crystal, space group, case, method, remark, result, lab value
SnAg2MgSSe3, #8, -, PET-OMat-S (machine-learned potential), without LO-TO splitting, maximum zone-center phonon frequency (no LO-TO splitting) 299 1/cm, -
Al2Mg2CaN4, #8, -, GGA-PBEsol, without LO-TO splitting, maximum zone-center phonon frequency (no LO-TO splitting) 773 1/cm, -
half-Heusler niobium iron antimonide, -, -2% equibiaxial strain in (001), r²SCAN, -, cell volume per atom 16.8 Å3/atom, -
WMoNi2, Pm, -, EAM (force field), -, cell volume per atom 13.9 Å3/atom, -
Mg2Zn3STe4, R3m, -, r²SCAN+D3(BJ)-ATM, doubtful: it includes the strain energy of another functional's geometry, formation energy -0.84 eV atom⁻¹, -
ordered In0.25Al0.75P0.75As0.25, #6, -, HSE, -, calculated bandgap 2.09 eV, -
Ru2PtNi, P4mm, -, SCAN, -, cell volume per atom 12.9 Å3/atom, -
α-tin, -, -1% equibiaxial strain in (111), GFN1-xTB (tight binding), -, cell volume per atom 34.0 Å3/atom, unstrained Sn (Fd-3m): volume = 34.19 Å³/atom (diffraction)
K3RbAg2Bi2, Pm, -, DFT-LDA, -, formation energy -0.33 eV atom⁻¹, -
ordered Zn0.2Hg0.8S0.8Te0.2, #82, -, mBEEF, doubtful: the gap is so narrow that the bands may be inverted, effective mass of electrons 0.03 m₀, -
EuY2O4I, P4/mmm, -, HSE, without LO-TO splitting, maximum zone-center phonon frequency (no LO-TO splitting) 551 1/cm, -
AgNb2Cl12, #2, -, rVV10, "doubtful: the average over energy may be far from the value at the Fermi level itself, and can even change the other way", DOS within ~0.4 eV of EF 0.236 states/eV per atom, -
ordered AgAlSTe0.5Se0.5, #1, -, r²SCAN, -, static εr 8.6, -
powellite (calcium molybdate), -, -, MACE-MPA-0 (machine-learned potential), -, cell volume per atom 13.8 Å3/atom, "volume = 12.99 Å³/atom (298 K, diffraction)"
Mo2TaVC4, R-3m, -, DFT-LDA, doubtful: it includes the strain energy of another functional's geometry, formation energy -0.24 eV atom⁻¹, -
InCu2Pd3, #187, -, DFT-LDA, -, cell volume per atom 14.3 Å3/atom, -
Mg5SrP4, #164, -, GGA-PBEsol, -, static refractive index n(0) averaged over directions 2.944, -
Ir4NiAu, P4/mmm, -, DFT-LDA, -, formation energy 0.15 eV atom⁻¹, -
Ga3RhLa, #107, at the lattice parameters of LaRhSi3, r²SCAN+rVV10+SOC, -, DOS within ~0.2 eV of EF 0.518 states/eV per atom, -
delafossite CuAlO2, R-3m, -, HSE, -, cell length a 2.852 angstrom; cell parameter along the c axis 16.95 angstrom; mass density 5.111 g/cm^3; average nearest-neighbor distance 1.875 angstrom; mean separation ⟨d⟩ between copper and its 2 closest neighbors 1.865 angstrom, "a = 2.852, c = 16.83 Å (delafossite, powder X-ray diffraction), density = 5.104 g/cm³ (rhombohedral, X-ray)"
PtAu, #59, -, r²SCAN+SOC, -, DOS within ~0.2 eV of EF 0.751 states/eV per atom; average vF 3.928 10⁵ m/s, -
AlHgRbF6, #149, at the lattice parameters of RbHgGaF6, N12, -, lowest Γ-point phonon frequency excluding acoustic modes (imaginary reported as negative) 63.08 1/cm, -
palladium monosilicide, #63, -, GGA-PBEsol, -, cell volume per atom 15.0 Å3/atom, PdSi (Pnma): volume = 14.51 Å³/atom (diffraction)
Ag8B3C, #221, -, HSE, doubtful: it includes the strain energy of another functional's geometry, formation energy 1.11 eV atom⁻¹, -
anti-K2NiF4-type Bi2Ca4O, -, "+1.5% shear, axes [100] and [001]", HSE, -, calculated bandgap 1.46 eV, -
ordered K1.5Rb0.5SnAs2, #8, -, GGA-PBEsol, -, formation energy -0.39 eV atom⁻¹, -
ordered In0.25Ga0.5Al0.25Sb, #121, -, TM, -, direction-averaged hole mass mh (harmonic mean) 0.096 m₀, -
CsRbNa2Ti2O6, Amm2, -, GGA-PBEsol, -, static εr 11.2, -
As4SOSe4, #8, -, PBEsol+D3, -, calculated bandgap 0.72 eV, -
Hg3Pt2Sr, #191, "+3.38% shear, axes [0001] and [11-20]", HSE, -, lowest Γ-point phonon frequency excluding acoustic modes (imaginary reported as negative) 28.40 1/cm, -
Au2Br3Cl, Pm, at 8 GPa, rVV10, -, lowest Γ-point phonon frequency excluding acoustic modes (imaginary reported as negative) 49.95 1/cm, -
CaZnP, C2/m, +3% uniaxial strain along [010], DFT-LDA, -, cell volume per atom 20.0 Å3/atom, -